DFT results

## Zr<sub>8</sub>C<sub>4</sub>O [P-4m2]
DFT (r2SCAN) results
atomic volume: 15.8 A^3/atom

## CrAs2F [C2]
DFT (r2SCAN) results
atomic volume: 18.3 A^3/atom

## MgHgO<sub>2</sub> [C2/c]
DFT (r2SCAN) results
atomic volume: 13.0 A^3/atom

## alpha-TiNBr [Pmmn]
r2SCAN+rVV10 results
atomic volume: 18.2 A^3/atom
experimental value: volume 18.26 Å³/atom (diffraction)

## Hg2CdSe3 [Cc]
r2SCAN+rVV10 results
atomic volume: 28.8 A^3/atom

## Rb<sub>2</sub>NaHoF<sub>6</sub> [I4/m]
DFT (r2SCAN) results
atomic volume: 17.1 A^3/atom

## RbZnBP2O8 [P-1]
DFT (r2SCAN) results
atomic volume: 13.6 A^3/atom
experimental value: volume 13.59 Å³/atom (diffraction)

## AuGaO<sub>2</sub> [R-3m]
DFT (r2SCAN) results
atomic volume: 12.0 A^3/atom

## Ba<sub>3</sub>Y<sub>2</sub>O<sub>6</sub> [I4/mmm]
DFT (r2SCAN) results
atomic volume: 18.7 A^3/atom

## double perovskite LiNd<sub>2</sub>IrO<sub>6</sub>
DFT (r2SCAN) results
atomic volume: 12.0 A^3/atom
experimental value: volume 12.01 Å³/atom (diffraction)

## Sr<sub>2</sub>Zn<sub>3</sub>As<sub>2</sub>O<sub>2</sub> [I4/mmm]
DFT (r2SCAN) results
atomic volume: 17.6 A^3/atom

## Ba2VS4 [P21/m]
r2SCAN+rVV10 results
atomic volume: 27.0 A^3/atom